crystal	symmetry	system	lab value	theory	remark	result
orthorhombic SnInCu2	Pmmn, No. 59	initial symmetry P21/m	-	rVV10	-	density of states within about 0.2 eV of the Fermi level 0.349 states/eV per atom
rhombohedral Ru4Ag3	R-3m, No. 166	(0001) biaxial strain, ε = -1%	-	GGA-PBEsol	-	density of states within about 0.2 eV of the Fermi level 0.979 states/eV per atom; energy relative to the unstrained cell 4.571 meV/atom; mean in-plane stress, positive in tension -5.112 GPa
orthorhombic SnCd3S3Te	Amm2, No. 38	-	-	GGA-PBEsol	-	density of states within about 0.2 eV of the Fermi level 0.147 states/eV per atom
tetragonal Sn2Y	I41/amd, No. 141	-	-	GAM	doubtful: it relaxed to a cell whose proportions differ from the given one's by over 8%	density of states within about 0.2 eV of the Fermi level 0.740 states/eV per atom
L21 AlCo2Mn	-	(001) biaxial strain, ε = -1.5%	-	DFT-LDA	-	density of states within about 0.2 eV of the Fermi level 0.534 states/eV per atom; mean Fermi velocity 1.491 10⁵ m/s; spin polarisation near the Fermi level 89.52 %; largest spin moment on one atom 2.446 μB; magnetocrystalline anisotropy (positive for an easy axis) 0.034 meV/atom; magnetocrystalline anisotropy per volume (positive for an easy axis) 0.497 MJ/m³
cubic TaNiSr2O6	Fm-3m, No. 225	-	-	r²SCAN	-	density of states within about 0.2 eV of the Fermi level 0.135 states/eV per atom; spin polarisation near the Fermi level 100 %; largest spin moment on one atom 1.027 μB
monoclinic IrK4S4	C2/m, No. 12	-	-	r²SCAN	not the ground state	density of states within about 0.2 eV of the Fermi level 0.205 states/eV per atom; spin polarisation near the Fermi level -99.72 %; shear modulus (Hill average) 10.83 GPa; Young's modulus (Hill average) 27.94 GPa; largest spin moment on one atom 1.379 μB; Poisson's ratio (Hill average) 0.290
trigonal Cu4Co3Hf3	P3m1, No. 156	using the Ti3Co3Cu4 cell parameters	-	optPBE-vdW	-	density of states within about 0.2 eV of the Fermi level 0.747 states/eV per atom; spin polarisation near the Fermi level -38.14 %; largest spin moment on one atom 1.569 μB
rhombohedral InSc2Se	R3m, No. 160	-	-	DFT-LDA	-	density of states within about 0.2 eV of the Fermi level 0.691 states/eV per atom; mean Fermi velocity 3.277 10⁵ m/s
Pt2GeSi2	P63/mmc	-	-	r²SCAN	-	density of states within about 0.2 eV of the Fermi level 0.293 states/eV per atom
Y2PbSi	Amm2	-	-	HSE12	-	density of states within about 0.2 eV of the Fermi level 0.352 states/eV per atom; mean Fermi velocity 6.830 10⁵ m/s
rhombohedral Al3Cu3Ru	R3m, No. 160	-	-	r²SCAN	-	density of states within about 0.2 eV of the Fermi level 0.470 states/eV per atom
MnWP2	P63/mmc	-	-	HSE	-	density of states within about 0.2 eV of the Fermi level 0.094 states/eV per atom; largest spin moment on one atom 4.415 μB
orthorhombic NbTaN2	Pmma, No. 51	-	-	HSE	-	density of states within about 0.2 eV of the Fermi level 0.122 states/eV per atom
cubic Laves phase Ni2Hf	-	-	-	v2-sregTM	-	density of states within about 0.2 eV of the Fermi level 0.607 states/eV per atom
monoclinic Pt2Zr3Si4	C2/m, No. 12	-	-	BLYP	-	density of states within about 0.2 eV of the Fermi level 0.332 states/eV per atom
Ni2Ge	P-62m	-	-	MS1	-	density of states within about 0.2 eV of the Fermi level 0.319 states/eV per atom
hexagonal Mn3Ge	P63/mmc	+1.5% uniaxial strain along [0001]	unstrained Mn3Ge (hexagonal, breathing kagome, P63/mmc): ordered moment = 2.2 μB (for Mn, 10 K, polarized neutron diffraction)	MS-PBEl	-	density of states within about 0.2 eV of the Fermi level 0.670 states/eV per atom; spin polarisation near the Fermi level -17.94 %; largest spin moment on one atom 3.309 μB
TiRu4Ge3	I4/mmm	-	-	rev-vdW-DF2	-	density of states within about 0.2 eV of the Fermi level 0.159 states/eV per atom
monoclinic AgCuPd2La2Ca2	Cm, No. 8	-	-	HSE12s+SOC	-	density of states within about 0.2 eV of the Fermi level 0.575 states/eV per atom
Rh3Al3Si	R-3m	-	-	PBEsol+SOC	-	density of states within about 0.2 eV of the Fermi level 0.525 states/eV per atom
body-centered cubic vanadium metal	-	under uniaxial strain of +2.25% in the [111] direction, other dimensions fixed	-	GGA-PBEsol	-	density of states within about 0.2 eV of the Fermi level 1.790 states/eV per atom; mean Fermi velocity 3.939 10⁵ m/s; energy relative to the unstrained cell 4.057 meV/atom; uniaxial stress, positive in tension 4.763 GPa
tetragonal ZrScMg	I4mm, No. 107	-	-	MS2	-	density of states within about 0.2 eV of the Fermi level 0.797 states/eV per atom; mean Fermi velocity 2.643 10⁵ m/s
monoclinic In3AuPt	P2/m, No. 10	-	-	GGA-PBEsol	-	density of states within about 0.2 eV of the Fermi level 0.307 states/eV per atom